tetragonal RbLiCu2Br6 (No. 119) (under 1.5 GPa) was studied in r²SCAN, where its cell volume per atom equals 26 A^3/atom.
Within GGA-PBEsol, orthorhombic CoCu3 (No. 65) ((001)-plane biaxial strain: +3%, cell clamped out of plane) is found to have a magnetic moment of 0.3 Bohr magnetons per atom.
Experiment gives Si (Ia-3) a volume of 18.26 Å³/atom (diffraction). Within PET-MAD-S 1.6 (machine-learned potential), BC8 Si is found to have a cell volume per atom of 18 A^3/atom.
TaW6 (Fmmm) was studied in PET-OMAD-S (machine-learned potential), where its E_form equals 0.0 eV per atom.
Within rev-vdW-DF2, trigonal W2Mo2Se3Te5 (No. 156) ((0001)-plane biaxial strain: +1.6%, cell clamped out of plane) is found to have a strain-induced change in total energy of 6.287 meV/atom and an average in-plane stress (tensile positive) of 2.691 GPa.
Within MACE-MPA-0 (machine-learned potential), trigonal KAu3O2 (No. 164) (remark: doubtful: it relaxed to a cell whose proportions differ from the given one's by over 8%) is found to have a cell volume per atom of 26 A^3/atom.
Within GLLB-SC, SnC2Si9 (P3) is found to have a calculated electronic band gap of 1.1 eV.
When unstrained MgO (Fm-3m) is measured, the band gap is 7.8 eV. Within B3LYP, MgO (Fm-3m) (+3% uniaxial strain along [111], other dimensions held) is found to have a calculated minimum direct band gap of 6.276 eV.
CSi3 (P-4m2) (at 9 GPa) was studied in DFT-LDA, where its calculated electronic band gap equals 0.0 eV.
ZrSi2N4 (R3m) (on the lattice of GeSi2N4) was studied in HSE06@PBE, where its calculated electronic band gap equals 3.3 eV.
Within r²SCAN, cubic Co3AlC (No. 221) (keeping the Co3SnC lattice) is found to have a DOS within ~0.2 eV of E_F of 0.348 states/eV per atom, a spin polarisation in the vicinity of the Fermi level of 1.84 % and a maximum local spin moment of 1.153 μB.
Within GGA-PBEsol, trigonal TiNbW2Co8 (No. 156) (+1.5% biaxial strain parallel to (11-20)) is found to have a cell volume per atom of 12 A^3/atom.